Computed values

ordered CdS0.5Se0.5 (No. 166) | r²SCAN | calculated direct band gap 0.329 eV
ordered CdScIn0.5Ga0.5O4 (No. 12) | SCAN | conduction-band effective mass 0.27 mₑ
ordered Hf0.5Ti0.5S3, sheet | GGA-PBEsol (remark: doubtful) | EA 5.25 eV
Cu2CdSnTe4 (No. 121), +2.4% biaxial strain in the (001) plane | GGA-PBEsol | total energy per atom referenced to zero strain 5.576 meV atom⁻¹ | mean in-plane normal stress in the tension-positive convention 1.264 GPa
antimony(III) bromide (No. 12), -2.4% uniaxial strain along [100] | PET-MAD-S 1.6+D3(BJ) (machine-learned potential) | volume per atom 33.0 Å³/atom [experiment: unstrained SbBr3 (P212121): volume = 34.39 Å³/atom (diffraction)]
zinc indium selenide (No. 82) | GGA-PBE | enthalpy of formation -0.62 eV/atom
SiTeO4 (No. 65) | GGA-PBE | calculated bandgap 0.23 eV
calcium difluoride (No. 225), +1% uniaxial strain along [001] | HSE06@PBE | calculated direct band gap 9.725 eV [experiment: unstrained CaF2 (Fm-3m): smallest direct gap = 12.1 eV (far-UV reflectance)]
SnHgS2 (No. 160) | GW (G0W0@PBE) | calculated direct band gap 1.407 eV
SnSeS (No. 156) | r²SCAN | harmonic average of the effective mass of holes over crystal directions 0.934 mₑ
3C-carborundum (No. 216) | AM05 | calculated bandgap 1.22 eV [experiment: band gap = 2.23 eV (3C)]
ordered Ba0.5Sr0.5TiO3 (No. 38), on the lattice of BaSrHf2O6 | r²SCAN+rVV10 | conduction-band effective mass 1.16 mₑ